Computed values

PBE predicts that the (110) surface plane of nickel disilicide (NiSi₂) (Fm3̄m) (7.7 Å film) (remark: doubtful) has a DOS within ~0.2 eV of EF of 0.266 states/eV per atom. Experiment gives SiO2 (amorphous) an ionisation energy of 9.4 eV. PBE gives the (0001) surface plane of quartz (silica) (P3₂21) (11.0 Å film) a valence band maximum below the vacuum level of 8.39 eV. In the lab, Y2O3 (bixbyite, Ia-3) shows a band gap of 5.5 eV. HSE06@PBE gives A-type yttrium oxide (P3̄m1) a calculated lowest direct band-gap energy E_dir of 6.362 eV. LAK predicts that the neutral Al self-interstitial in Al₃AsSb₂ (P3m1) (36-atom cell, from the pure elements) (remark: doubtful: it includes the strain energy of another functional's geometry) has a formation enthalpy of 3.39 eV. PBE+D3(BJ) gives a neutral Ga-on-Se antisite (site 1 of 2) in gamma-GaSe (R3m) (52-atom cell, Se-rich) a formation enthalpy of 4.23 eV. PBE predicts that a neutral H interstitial defect in alpha-aluminum (27-atom cell, from the pure elements) has a formation enthalpy of 0.83 eV. PET-OMAD-S (machine-learned potential) gives the neutral In self-interstitial in In₆Al (C2/m) (35-atom cell, Al-rich) a formation enthalpy of 0.76 eV. r2SCAN predicts that post-perovskite calcium iridate has a DOS within ~0.4 eV of EF of 0.308 states/eV per atom, a spin polarization around the Fermi energy of -43.31 % and a largest atomic spin magnetic moment of 0.447 μB. PBE predicts that the (010) surface plane of IrPtGe₂ (Pmc2₁) (18.8 Å film) has a work function of 4.73 eV. r2SCAN gives a neutral O interstitial defect in GeSi₂C₂Sn (P3m1) (24-atom cell) a DOS within ~0.4 eV of EF of 0.079 states/eV per atom. PBEsol predicts that a neutral Si vacancy (5-fold site) in ThRhSi3 (I4mm) (25-atom cell) has a DOS within ~0.4 eV of EF of 0.434 states/eV per atom. PBE gives the (110) surface plane of PbGe (F4̄3m) (6.8 Å film) a work function of 4.55 eV.